{"compound": "Hg3CdSnS5", "space_group": "#160", "method": "SevenNet-l3i5+D3(BJ) (machine-learned potential)", "mean atomic volume [Å^3/atom]": 27.3}
{"compound": "Heusler Pd2LiSi", "method": "MACE-MPA-0 (machine-learned potential)", "remark": "without LO-TO splitting", "top zone-centre optical mode [cm^-1]": 391}
{"compound": "AcSr2NaTe2Se2", "space_group": "#10", "system": "+3% axial strain along [010] at fixed cross-section", "method": "PBEsol", "elastic strain energy [meV per atom]": 6.400, "uniaxial stress (tension positive) [GPa]": 2.040}
{"compound": "HfZr2N", "space_group": "#71", "system": "keeping the Zr2TiN lattice", "method": "optB88-vdW", "DOS near EF (about ±0.2 eV) [states/eV per atom]": 0.731, "average vF [10⁵ m/s]": 3.300}
{"compound": "Al3PtHf3Si2", "space_group": "#189", "method": "HSE06", "calculated electronic band gap [eV]": 0.00}
{"compound": "Zn2BeS3", "space_group": "#156", "method": "r²SCAN", "calculated min. direct gap [eV]": 3.404}
{"compound": "Sn2CdBeAs4", "space_group": "#82", "method": "r²SCAN", "mean atomic volume [Å^3/atom]": 25.1}
{"compound": "Ti3Mg2", "space_group": "R-3m", "system": "-0.8% biaxial strain in the (0001) plane", "method": "LDA (VWN)", "net magnetic moment μ [Bohr magnetons per atom]": 0.32}
{"compound": "diamond (carbon)", "method": "LDA", "mean atomic volume [Å^3/atom]": 5.5, "experiment": "volume 5.67 Å³/atom (313 K, diffraction)"}
{"compound": "Sn2GaAlZn4Ba2", "space_group": "#38", "method": "PET-OMat-S (machine-learned potential)", "Hill shear modulus [GPa]": 22.44, "VRH Young's modulus [GPa]": 57.45, "highest phonon frequency at q = 0 for the cell used in the calculation [cm^-1]": 237.0, "excess enthalpy over a mechanical mixture of I4mm BaZn2AlSn and I4mm BaZn2GaSn [meV per atom]": 0.331, "ν_VRH": 0.280, "aggregate compressional wave velocity VP [km s⁻¹]": 3.546}
{"compound": "Rh5W3", "space_group": "#38", "system": "under 6 GPa pressure", "method": "HSE06", "calculated electronic band gap [eV]": 0.00}
{"compound": "Ga2LaGe2", "space_group": "#139", "method": "PET-OMAD-S (machine-learned potential)", "second-order elastic constant C11 [GPa]": 69.25, "second-order elastic constant C12 [GPa]": 64.86, "second-order elastic constant C13 [GPa]": 48.66, "second-order elastic constant C33 [GPa]": 119.2, "second-order elastic constant C44 [GPa]": 6.36}
{"compound": "In3AuBa", "space_group": "#107", "method": "HSE06", "formation energy from the elements [eV/atom]": -0.55}
{"compound": "Ta4NbMo7", "space_group": "I4/mmm", "method": "PBEsol", "incompressibility [GPa]": 251}
{"compound": "Cd4MgSeTe4", "space_group": "#44", "method": "r²SCAN", "lowest optical phonon frequency at Γ (imaginary shown as negative) [cm^-1]": 29.72, "direction-averaged lattice contribution to the thermal conductivity at room temperature [W/mK]": 3.868, "direction-averaged lattice contribution to the thermal conductivity at room temperature with every element isotopically pure [W/mK]": 3.922}
{"compound": "InSc2Zr", "space_group": "P4/mmm", "method": "r²SCAN", "phonon contribution to the basal-plane electrical resistivity at room temperature [μΩ cm]": 33.44, "300 K lattice-scattering resistivity along c [μΩ cm]": 93.47, "EPC constant λ": 0.476, "300 K electron mean free path [nm]": 3.740}
{"compound": "Ge3Si", "space_group": "#115", "system": "under 2 GPa pressure", "method": "Tersoff (force field)", "mean atomic volume [Å^3/atom]": 21.4}
{"compound": "InBa2PO6", "space_group": "#225", "system": "keeping the Ba2InSbO6 lattice", "method": "SevenNet-0 (machine-learned potential)", "remark": "without LO-TO splitting", "top zone-centre optical mode [cm^-1]": 516}
{"compound": "Nb3ZrC4", "space_group": "#139", "method": "AM05", "mean atomic volume [Å^3/atom]": 11.3}
{"compound": "Pb2Co", "space_group": "#140", "method": "SevenNet-0 (machine-learned potential)", "remark": "without LO-TO splitting", "top zone-centre optical mode [cm^-1]": 144}
{"compound": "magnesium telluride", "space_group": "#216", "system": "ε_biax = +1.6% in the (001) plane", "method": "optB88-vdW", "mean atomic volume [Å^3/atom]": 35.0, "experiment": "unstrained MgTe (P63mc): volume 32.42 Å³/atom (diffraction)"}
{"compound": "VRh", "space_group": "P2/m", "method": "SevenNet-l3i5 (machine-learned potential)", "formation energy from the elements [eV/atom]": -0.38}
{"compound": "Hg5S3Se2", "space_group": "R3m", "method": "PBEsol", "mean atomic volume [Å^3/atom]": 26.7}
{"compound": "ZnHgCa2Se4", "space_group": "#160", "method": "vdW-DF2", "mh* (harmonic average over directions) [m₀]": 0.197}